Simulation summary

| formula | symmetry | system | method | remark | result | measured |
|---|---|---|---|---|---|---|
| In2AlGaAs3Sb | Amm2, #38 | ordered, space group Amm2, 100% unlike pairs | AM05 | doubtful: the gap is so narrow that the bands may be crossed or inverted | calculated band gap 0.12 eV | - |
| TaNbC | P3m1, #156 | biaxial ε∥ = +3%, (10-10) plane | LDA | doubtful: the k-mesh, or the interpolation on it, may be too coarse | D(E) averaged from about 0.2 eV below to about 0.2 eV above EF 0.322 states/eV per atom | - |
| BaPbTiSnO6 | P42/mmc, #131 | [001] axis strained uniaxially by -1.6% | CHGNet 0.3.0 (machine-learned potential) | - | volume per atom 13.5 Å3/atom | - |
| Hf4PdCd | C2/m, #12 | -3% strain along [010], no Poisson relaxation | GGA-PBE | - | average distance from each atom to its closest neighbor 2.951 Å; d_min(Cd–first shell) 3.002 Å; longest Cd bond length in the first coordination shell 3.250 Å | - |
| wurtzite BP | P63mc | at 2.5 GPa | GFN1-xTB (tight binding) | without LO-TO splitting | highest optical phonon frequency at Γ 802 1/cm | BP (zinc blende, F-43m) at ambient pressure: highest zone-centre phonon = 794 cm⁻¹ (300 K, Raman scattering) |
| Ge2Sc2Te5 | Cm, #8 | - | SevenNet-0 (machine-learned potential) | - | lowest zone-center optical phonon frequency (negative if imaginary) 31.62 1/cm | - |
| ordered Na0.5Li0.5Se | P63/mmc, #194 | - | LDA | - | lowest zone-center optical phonon frequency (negative if imaginary) 12.44 1/cm | - |
| TiSiO4 | Cmmm | +3% uniaxial strain along [001] | GGA-PBEsol | without LO-TO splitting | highest optical phonon frequency at Γ 842 1/cm | - |
| SrZnF4 | P4/mmm, #123 | - | GGA-PBEsol | - | formation energy -2.98 eV/atom | - |
| NiAs-type molybdenum mononitride | P63/mmc, #194 | biaxial ε∥ = -0.8%, (10-10) plane | PET-OMat-S (machine-learned potential) | - | elastic strain energy 2.625 meV/atom; average in-plane normal stress (+ tensile, − compressive) -5.405 GPa | - |
| InGa2Al3N6 | P3m1, #156 | - | HSE06@PBE | - | calculated band gap 2.24 eV | - |
| InSb (indium antimonide) | P4/mmm, #123 | - | GGA-PBEsol | - | crystallographic density Dx 7.003 g/cc; average distance from each atom to its closest neighbor 3.028 Å; unit-cell edge length a 3.028 Å; unit cell dimension c 6.118 Å; average In-site bond length (6 nearest neighbors) 3.038 Å | InSb (zincblende, F-43m): density = 5.7751 g/cm³ (300 K) |
| In2GaSb3 | P3m1 | -3% uniaxial strain along [0001], other dimensions held | GGA-PBE | - | D(E) averaged from about 0.2 eV below to about 0.2 eV above EF 0.034 states/eV per atom; elastic strain energy 7.729 meV/atom; stress along the uniaxial loading direction (positive for tension) -2.441 GPa | - |
| ordered Hf0.5Ti0.5N | P4/mmm, #123 | - | r²SCAN | without LO-TO splitting | highest optical phonon frequency at Γ 566 1/cm | - |
| YSeH | P-6m2 | - | PET-OMat-S (machine-learned potential) | - | volume per atom 16.8 Å3/atom | - |
| Nb2O5 (niobium pentoxide) | Pmm2, #25 | biaxial ε∥ = -1%, (010) plane | GGA-PBEsol | - | mh* (harmonic average over directions) 1.934 m0; elastic strain energy 3.995 meV/atom; average in-plane normal stress (+ tensile, − compressive) -4.880 GPa | - |
| Ga3AlN3As | P3m1, #156 | - | LDA | - | D(E) averaged from about 0.2 eV below to about 0.2 eV above EF 0.107 states/eV per atom | - |
| SrSnO3 (strontium stannate) | P63mc, #186 | - | PBEsol+D3(BJ) | - | mh* (harmonic average over directions) 1.977 m0 | - |
| wurtzite copper hydride | - | under biaxial strain of +2% in the (10-10) plane, other dimensions fixed | GGA-PBE | - | elastic strain energy 5.241 meV/atom; average in-plane normal stress (+ tensile, − compressive) 4.848 GPa | - |
| HfTi3O8 | C2/m | +3.6% biaxial strain in the (001) plane, other dimensions held | GGA-PBE | - | elastic strain energy 41.53 meV/atom; average in-plane normal stress (+ tensile, − compressive) 15.83 GPa | - |
| PtNiCu6 | P4/mmm | - | EAM (force field) | - | bulk modulus B0 147 GPa | - |
| Hg2Mg3S4Se | R3m, #160 | biaxial ε∥ = +2%, (0001) plane | GGA-PBEsol | doubtful: the gap is so narrow that the bands may be inverted | effective mass of electrons 0.07 m0 | - |
| Cd2Bi2Te5 | P-3m1 | - | MS2 | doubtful | D(E) averaged from about 0.2 eV below to about 0.2 eV above EF 0.087 states/eV per atom | - |
| Y2ScAlN4 | P2/m, #10 | under 6 GPa | r²SCAN | - | longest Sc bond length in the first coordination shell 2.258 Å; relative volume change -2.934 % | - |